DFT results

We ran PET-MAD-S 1.6 (machine-learned potential) on In₃GaAl₂P₂As₄ (Pm, No. 6) and found that its average volume per atom is 24.7 A^3/atom. We ran PET-MAD-S 1.6 (machine-learned potential) on InAuPdSn (P3m1) and found that its average volume per atom is 21.2 A^3/atom. We ran PET-OMat-S (machine-learned potential) on Na₄MnNiCl₈ (P2/m, No. 10) and found that its average volume per atom is 22.4 A^3/atom. When ordered NiAl₁.₅In₁.₅ (P2/m, No. 10) is calculated with PBE, the average volume per atom is 18.2 A^3/atom. We ran PBEsol on Na₃Y₂InS₆ (C2/m, No. 12) and found that its average volume per atom is 21.7 A^3/atom. As measured, NbB (Cmcm) has a volume of 11.39 Å³/atom (diffraction). When CrB-type NbB (Cmcm) is calculated with r2SCAN, the average volume per atom is 11.4 A^3/atom. When Li₂BiAsO₆ (R3, No. 146) is calculated with SCAN, the average volume per atom is 10.8 A^3/atom. We ran SevenNet-l3i5+D3(BJ) (machine-learned potential) on In₂GaSe₂S (Cm, No. 8) and found that its average volume per atom is 27.2 A^3/atom. When SnCuO₂ (P4mm, No. 99) is calculated with LDA (remark: doubtful: it relaxed to a cell whose proportions differ from the given one's by over 8%), the average volume per atom is 13.6 A^3/atom. We ran PET-OMat-S (machine-learned potential) on ScIn₂Al₃N₆ (Cm, No. 8) and found that its average volume per atom is 13.0 A^3/atom. We ran PBE on Ti₂GaSi (Pmc2₁, No. 26) and found that its average volume per atom is 15.9 A^3/atom. When Ta₂NbN₃ (P-62c, No. 190) is calculated with PBE, the average volume per atom is 11.5 A^3/atom. Experiment gives AgAlO2 (P63/mmc) a volume of 11.09 Å³/atom (diffraction). When delafossite AgAlO₂ (R-3m, No. 166) is calculated with PET-MAD-S 1.6 (machine-learned potential), the average volume per atom is 11.0 A^3/atom. We ran PET-OMAD-S (machine-learned potential) on WGeSi (C2/m, No. 12) and found that its average volume per atom is 14.1 A^3/atom. We ran PBEsol on Zr₂TiN₃ (P-3m1, No. 164) and found that its average volume per atom is 11.0 A^3/atom. When Ge₇C (P-43m, No. 215) is calculated with PBE, the average volume per atom is 20.6 A^3/atom.